Calculated properties

tetragonal V4CuGe3 (space group I4/mcm, no. 140) was studied in LDA, where its magnetic moment equals 0.00 μB/atom.

orthorhombic TlPbPO4 (space group Pnma, no. 62) was studied in vdW-DF3-opt2, where its magnetic moment equals 0.00 μB/atom.

Within PBEsol, SiC: 4H-SiC with 3 Si added and 2 C removed, structure eb98d3 is found to have an energy from the start of -0.15 eV.

Within HSE, orthorhombic copper aluminum telluride (space group Pmc21, no. 26) is found to have a theoretical least direct gap of 1.75 eV. When CuAlTe2 (I-42d) is measured, the band gap is 2.06 eV.

orthorhombic Mg3ZnO4 (space group Cmmm, no. 65) was studied in r²SCAN, where its formation energy equals -2.62 eV/atom.

Within r²SCAN, tetragonal PbCdF4 (space group I41/amd, no. 141) is found to have a magnetic moment of 0.00 μB/atom.

Within GGA-PBE, the +0.5%-strained surface with HO–Si(O)(O)–Si–NH2 dimers is found to have a strain and crowding energy of 0.50 eV per dimer.

Within HSE (33% exact exchange) defect energies with mass action, lithium-doped ZnTe with a dopant concentration of 10^17.65 cm⁻³, grown at 600 °C and anion share 1 is found to have a log10 of the holes per cm³ of 17.56, a log10 of the solubility per cm³ of 19.30 and a supersaturation of -0.467 eV.

Within r²SCAN, rhombohedral Nd4Ti3O12 (space group R-3, no. 148) is found to have a shear modulus of 88 GPa and a Young's modulus of 227 GPa.

hexagonal ThRh2(11-20) surface (space group P63/mmc, no. 194) was studied in r²SCAN, where its work function equals 3.50 eV.

Within r²SCAN+rVV10, triclinic CsCuHfBr6 (space group P1, no. 1) is found to have a volume of 31.3 Å³/atom.

GaP, doped with 10^18.8 cm⁻³ Be, grown at 900 °C with anion share 0 was studied in HSE (33% exact exchange) defect calculations, where its acceptor level equals 0.0392 eV.

Within r²SCAN, tetragonal PrFeSi (space group P4/nmm, no. 129) (remark: 4f moments left out) is found to have a largest atomic moment of 2.44 μB, a magnetisation of 0.00 T, a size of the spin polarisation at Fermi level of 0.0 % and a lead of parallel spins over the best other order of -183 meV per magnetic atom.

MnFeP4 (space group P2/m) was studied in r²SCAN, where its volume equals 13.0 Å³/atom.

Within r²SCAN+rVV10, tetragonal perovskite lead titanium oxide(001) surface (alt. termination) (remark: perhaps lowered by a distortion) is found to have a surface energy of 2.84 J/m2.

Within r²SCAN, NpCoSb2 (space group P4/nmm) is found to have a largest atomic moment of 3.73 μB, a magnetisation of 0.00 T, a size of the spin polarisation at Fermi level of 0.0 % and a lead of parallel spins over the best other order of -91 meV per magnetic atom.

orthorhombic CaAg2 (space group Imma, no. 74) was studied in r²SCAN, where its density equals 6.15 g/cm³, its energy above competing phases equals -27 meV/atom, its cohesive energy equals 2.89 eV/atom and its states at Fermi level equals 0.36 per eV per atom.

the HfN gate on 1.8-nm-thick HfO2 and 0.5-nm-thick SiO2 with a capping plane containing 1 Sr and an oxygen plane containing 2 N was studied in PBEsol interface line-up with HSE06 oxide band edges, where its effective work function equals 4.35 eV.

Within PBE hop and exchange barriers with kinetic Monte Carlo, Au on the Pd(100) seed (0.02 ML/s deposition at 300 K) is found to have an atoms swapped into the seed of 0.0 %.

tetragonal strontium peroxide (space group I4/mmm, no. 139) was studied in r²SCAN+rVV10, where its density equals 4.83 g/cm³, its energy above competing phases equals -114 meV/atom and its cohesive energy equals 4.71 eV/atom. Measurements on SrO2 (I4/mmm) find a density of 4.78 g/cm³.

Within PET-MAD, hexagonal YCuIn(11-21) surface (space group P-62m, no. 189) is found to have an adsorption energy of whole N2 by a learned potential, which relaxed the structures of -1.29 eV.

TiN/HfO2 (2.1 nm)/SiO2 (0.5 nm) gate stack with 3 vacancies in the oxygen plane, 4 vacancies in the contact plane and 1 C plus 1 O in the second plane was studied in r²SCAN, where its threshold voltage equals -0.534 V, its log10 of the gate leakage equals -0.417 A/cm² and its effective work function equals 3.66 eV.

Within HSE06+D3, monoclinic scandium oxyiodide (space group C2/m, no. 12) is found to have a theoretical least direct gap of 3.37 eV, a density of 4.88 g/cm³ and an energy above competing phases of -26 meV/atom.

400 °C-annealed GaAs with an AlAs content of 35% and zinc doping of 10^18.4 cm⁻³ (growth conditions: 800 °C, anion share 0.6, 10^−1 bar hydrogen) was studied in HSE (33% exact exchange) defect energies in mass action (remark: in holes, at the solubility limit), where its log10 of the doping limit per cm³ equals 19.67.